DFT results

## tetragonal PbAl$_2$ZrO$_6$ (I$\bar{4}$2m)
DFT (r2SCAN) results
calculated band gap E$_g$: 2.2 eV

## orthorhombic Pt$_2$Ge (Pnma), with the lattice vectors of Ni$_2$Ge
DFT-PBE results
calculated band gap E$_g$: 0.0 eV

## orthorhombic Rb$_2$Se$_3$ (Cmc2$_1$), under uniaxial strain of -1.5% in the [010] direction
RPBE results
calculated band gap E$_g$: 0.7 eV

## cubic boron nitride
GW (G₀W₀@PBE) results
calculated band gap E$_g$: 6.1 eV
experimental value: band gap = 6.4 eV (zincblende, 300 K)

## cubic BaSnO3 (Pm-3m)
GW (G₀W₀@PBE) results
calculated band gap E$_g$: 1.4 eV
experimental value: band gap = 2.95 eV (cubic perovskite, single crystal, optical transmission)

## monoclinic Mg$_3$Al$_2$N$_4$ (C2/c), +3% (100) biaxial strain
HSE06@PBE results
calculated band gap E$_g$: 3.6 eV

## In4GaSb5 (I-4m2)
DFT-PBE results
calculated band gap E$_g$: 0.0 eV
experimental value: Ga0.2In0.8Sb (alloy, F-43m): band gap = 0.23 eV (polycrystal, 300 K, electrical and optical)

## BaPbZr2O6 (P4/mmm)
GW (G₀W₀@PBE) results
calculated band gap E$_g$: 4.3 eV

## rhombohedral ordered Mg$_{0.2}$Zn$_{0.8}$S (R3m), pressure: 8 GPa
BLYP results
calculated band gap E$_g$: 2.6 eV

## CsSr2AsCl2 (P-6m2), +0.75% shear strain between [0001] and [1-100]
HSE06@PBE results
calculated band gap E$_g$: 1.2 eV

## AuTe2I (Pmma, orthorhombic), biaxial ε∥ = +2.4%, (001) plane
SCAN results
calculated band gap E$_g$: 0.0 eV

## tetragonal TaNbO$_5$ (I4mm)
DFT-PBEsol results
calculated band gap E$_g$: 1.3 eV

## rhombohedral SrTiNi$_2$As$_2$ (R3m), with the lattice vectors of SrTiNi$_2$Sb$_2$
DFT-PBEsol results
calculated band gap E$_g$: 0.0 eV

## tetragonal TlGa$_2$P$_3$ (I$\bar{4}$m2), with the lattice vectors of TlIn$_2$P$_3$
WC results
calculated band gap E$_g$: 0.0 eV

## hexagonal Ir$_5$Ni (P$\bar{6}$m2)
TPSS results
calculated band gap E$_g$: 0.0 eV

## CoGe2 (I4/mmm)
DFT (LDA) results
calculated band gap E$_g$: 0.0 eV
experimental value: CoGe2 (phase not stated): band gap = 0 eV (metallic, no gap)

## orthorhombic ZrGe$_2$SiO$_8$ (Cmmm), +1.6% (001) biaxial strain
revPBE results
calculated band gap E$_g$: 1.5 eV

## hexagonal ordered Mg$_{0.75}$Cd$_{0.25}$S (P$\bar{6}$m2), with the lattice vectors of Mg$_3$ZnS$_4$
DFT-PBE results
calculated band gap E$_g$: 2.0 eV

## trigonal ordered GaP$_{0.5}$As$_{0.5}$ (P3m1)
HSE03 results
calculated band gap E$_g$: 1.4 eV
experimental value: GaP0.5As0.5 (alloy, F-43m): band gap = 2.0 eV (300 K)

## tetragonal SrBaNb$_2$O$_6$ (P4/mmm)
DFT-PBEsol results
calculated band gap E$_g$: 0.0 eV

## cubic tin nitride (Sn$_3$N$_4$) (I$\bar{4}$3d)
LAK results
calculated band gap E$_g$: 0.9 eV
experimental value: Sn3N4 (γ, spinel, Fd-3m): band gap = 1.6 eV (direct, approximate)

## tetragonal Li$_2$CdSiS$_4$ (I$\bar{4}$)
HSE06@PBE results
calculated band gap E$_g$: 4.2 eV
experimental value: Li2CdSiS4 (Pmn21): band gap = 3.76 eV

## cubic ordered AlSb$_{0.75}$As$_{0.25}$ (P$\bar{4}$3m)
DFT-PBEsol results
calculated band gap E$_g$: 0.7 eV

## trigonal ordered CdSe$_{0.5}$Te$_{0.5}$ (P3m1), with the lattice vectors of Hg$_2$SeTe
WC results
remark: doubtful: the gap is so narrow that the bands may be crossed or inverted
calculated band gap E$_g$: 0.1 eV

## tetragonal lanthanum tantalate (LaTaO$_4$) (P$\bar{4}$m2)
DFT-PBE results
calculated band gap E$_g$: 2.0 eV

## CaLi9Co2 (P6/mmm)
LAK results
calculated band gap E$_g$: 0.0 eV

## tetragonal BaClBr (P4/nmm)
HSE06@PBE results
calculated band gap E$_g$: 5.6 eV

## rhombohedral Al$_2$InGaO$_6$ (R3), under uniaxial strain of +1.6% in the [11$\bar{2}$0] direction
HSE06@PBE results
calculated band gap E$_g$: 4.7 eV

## tetragonal ScCu$_2$ (I4/mmm), pressure: 5 GPa
RPBE results
calculated band gap E$_g$: 0.0 eV

## cubic sodium antimonide
hybrid DFT (HSE06) results
calculated band gap E$_g$: 1.1 eV
experimental value: Na3Sb (hexagonal, Na3As type, P63/mmc): band gap = 1.1 eV (n-type)

## orthorhombic NaLaZr$_2$O$_6$ (Pmm2), pressure: 9 GPa
HSE06@PBE results
calculated band gap E$_g$: 5.4 eV

## InGaAl4N6 (Cm, No. 8)
mBJ results
calculated band gap E$_g$: 3.1 eV